Computed values

## SbFeO3 (space group R3m), +0.75% uniaxial strain along [0001]
PBE results
volume: 13.6 Å³ per atom

## WCu (space group No. 166)
PBE results
density of states within about 0.2 eV of the Fermi level: 0.637 states/eV per atom
mean Fermi velocity: 5.650 10⁵ m/s

## Rb$_{2}$CdHfSe$_{4}$ (space group No. 187)
rev-vdW-DF2 results
density of states within about 0.2 eV of the Fermi level: 0.545 states/eV per atom

## VSnSe4, sheet, -1.6% biaxial strain in its plane
PBEsol results
work function: 5.30 eV

## GaAlO$_{3}$ (space group No. 161)
PBE results
lowest optical phonon at the zone centre (negative if imaginary): 180.9 cm⁻¹
mean electronic relative permittivity: 3.836
long-wavelength refractive index (mean over directions): 1.958
birefringence (extraordinary less ordinary index): -0.028

## Co$_{4}$GeSi$_{3}$ (space group No. 146), biaxially strained by +1.5% in the (0001) plane
PBE results
energy relative to the unstrained cell: 5.602 meV/atom
mean in-plane stress, positive in tension: 5.279 GPa

## ZrSSe (space group No. 12)
PBE+D3(BJ) results
lowest optical phonon at the zone centre (negative if imaginary): 65.78 cm⁻¹

## AuNiF$_{4}$ (space group No. 65)
r²SCAN results
largest spin moment on one atom: 1.690 μB

## Zn$_{5}$S$_{3}$Se$_{2}$ (space group No. 160)
PET-MAD-S 1.6+D3(BJ) (machine-learned potential) results
formation energy: -0.97 eV per atom

## AgCrS$_{2}$ (space group No. 160), FM
PBEsol results
net magnetic moment: 0.75 μB per atom

## Al$_{2}$CO (space group No. 156), using the Ga$_{2}$CO cell parameters
HSE06 results
theoretical band gap: 0.23 eV

## bronze-phase TiO$_{2}$, +1.2% uniaxial deformation along [010]
PBE results
hole mass (harmonic mean over directions): 3.623 m_e
energy relative to the unstrained cell: 1.142 meV/atom
uniaxial stress, positive in tension: 2.667 GPa
lab value: unstrained TiO2 (anatase, I41/amd): hole mass = 0.8 m_e (298 K)

## CdS (space group No. 156), biaxially strained by +3% in the (0001) plane
PET-OMat-S (machine-learned potential) results
volume: 27.1 Å³ per atom
lab value: unstrained CdS (F-43m): volume = 24.81 Å³/atom (diffraction)

## Sn$_{2}$BiTaO$_{6}$ (space group No. 38)
r²SCAN results
theoretical band gap: 2.45 eV

## Ta$_{3}$VO$_{10}$ (space group No. 6)
SevenNet-l3i5 (machine-learned potential) results
volume: 13.8 Å³ per atom

## rutile GeO$_{2}$ (space group No. 136), biaxially strained by +0.5% in the (001) plane
PBEsol+D3(BJ) results
volume: 9.4 Å³ per atom
lab value: unstrained GeO2 (P42/mnm): volume = 9.22 Å³/atom (diffraction)